1. trigonal Ba₃HfFe₂O₉ (P3̄m1), neutral vacant Ba site (site 2 of 2), 30-atom supercell: GGA-PBEsol (remark: doubtful: the moment doesn't fit the electron count, so bands are partly filled on this k-mesh) total spin moment ms of the cell 13.84 μB, maximum site-projected spin moment 2.869 μB
2. AuGaTe2 (Ibam), sheet, 2 layers: TASK E_vac − E_VBM 5.34 eV
3. hexagonal WMn₂ (P6₃/mmc), Fe incorporated on the Mn sublattice (site 1 of 2), substituted fraction x = 1/24: HSE (remark: doubtful: the cells may differ in a second way, such as a distortion that only some of them made, so their differences needn't come from the stated change) average DOS within approximately ±0.4 eV of the Fermi level 0.785 states/eV per atom
4. orthorhombic MgZn₂O₃ (Amm2), Al incorporated on the Zn sublattice (site 3 of 4), substituted fraction x = 1/8: HSE computed largest eigenvalue gap in the neighborhood of the Fermi level 2.540 eV, computed HOMO-LUMO energy gap ΔEHL 0.000 eV [measured: MgZn2O3 (alloy, P63mc): band gap 3.99 eV (film, optical transmission)]
5. tetragonal In₉GaSn₂ (P4/mmm): HISS average DOS within approximately ±0.4 eV of the Fermi level 0.426 states/eV per atom
6. monoclinic Pd₃AgTe(010) (P2₁/m), d_slab = 4.7 Å: HSE work function 4.45 eV
7. tetragonal SrMg₄Pd₂ (P4₂/mnm), Au incorporated on the Pd sublattice, substituted fraction x = 1/8: GGA-PBEsol average DOS within approximately ±0.4 eV of the Fermi level 0.422 states/eV per atom
8. orthorhombic Pt₆AuCu₅(010) (Immm), d_slab = 10.9 Å: r²SCAN+SOC average DOS within approximately ±0.2 eV of the Fermi level 0.933 states/eV per atom
9. tetragonal Al₂TeSe₄ (I4/m): GGA-PBEsol (remark: doubtful) me* 0.25 mₑ
10. tetragonal Cr₂As(001) (P4/nmm), d_slab = 6.2 Å: GGA-PBEsol (remark: doubtful) work function 4.10 eV
11. trigonal Pt₂Al₃(112̄0) (P3̄m1), d_slab = 6.3 Å: r²SCAN mean NN distance 2.504 Å, slab thickness d between the centres of the outermost atoms 4.254 Å, shortest interatomic distance 2.470 Å
12. tetragonal InGa₂AlSb₄ (I4̄2m), neutral In on the Al site, relative to the pure elements, supercell of 32 atoms: GGA-PBEsol E_form 0.20 eV